compound & space group & case & method & remark & highest zone-center phonon [cm⁻¹] & expt. \\
\hline
Mn1 Se1 & #194 & -0.5% uniaxial strain parallel to [0001] & PET-OMat-S (machine-learned potential) & without LO-TO splitting & 188 & - \\
ordered Ge$_{0.25}$Si$_{0.75}$ & #156 & (10$\bar{1}$0)-plane biaxial strain: -1% & LDA & without LO-TO splitting & 503 & Ge0.25Si0.75 (diamond-type random alloy, Fd-3m): highest zone-centre phonon 502 cm⁻¹ (film, 300 K, Raman scattering) \\
O5 Si1 W1 & #107 & - & PBE & without LO-TO splitting & 1062 & - \\
Ba1 Si1 & #63 & - & r2SCAN & without LO-TO splitting & 328 & - \\
Hf1 O2 & #60 & - & PBEsol & without LO-TO splitting & 785 & Hf1 O2 (monoclinic, P21/c): highest zone-centre phonon 774 cm⁻¹ (highest Raman-active mode, Raman spectroscopy) \\
O6 Sn1 Sr2 Ta1 & #123 & - & MACE-MPA-0 (machine-learned potential) & without LO-TO splitting & 562 & - \\
InAg3O2 & R-3m & - & SevenNet-0 (machine-learned potential) & doubtful: it relaxed to a cell whose proportions differ from the given one's by over 8%; without LO-TO splitting & 453 & - \\
VGeSn & Fdd2 & - & SevenNet-l3i5 (machine-learned potential) & without LO-TO splitting & 273 & - \\
monoclinic InSe & - & +1.5% uniaxial strain parallel to [010] & PET-OMAD-S+D3(BJ) (machine-learned potential) & without LO-TO splitting & 220 & unstrained InSe (γ (3R), R3m): highest zone-centre phonon 225 cm⁻¹ (single crystal, A1 nonpolar mode, Raman scattering) \\
Cu1 Ga2 In1 O4 & #187 & - & PBEsol & without LO-TO splitting & 714 & - \\
O8 Sn3 Ti1 & #71 & -4.5% strain along the [100] axis, no transverse cell relaxation & PBE & without LO-TO splitting & 769 & - \\
cubic KNbO$_{3}$ & - & +2.4% uniaxial strain parallel to [111] & PBEsol & without LO-TO splitting & 495 & unstrained KNbO3 (cubic, Pm-3m): highest zone-centre phonon 826 cm⁻¹ (710 K, LO3 mode, IR reflectance) \\
Al2 N1 P1 & #156 & at p = 20 GPa & r2SCAN & without LO-TO splitting & 836 & - \\
1T-HfS2 & P-3m1 & -3% biaxial strain in the (0001) plane, other dimensions held & PET-MAD-S 1.6+D3(BJ) (machine-learned potential) & without LO-TO splitting & 339 & unstrained HfS2 (P-3m1): highest zone-centre phonon 338 cm⁻¹ (Raman at room temperature) \\
Cd3 Ni4 Si3 & #6 & - & SevenNet-l3i5 (machine-learned potential) & without LO-TO splitting & 390 & - \\
LiGaAsCl & I212121 & - & PBE & without LO-TO splitting & 315 & - \\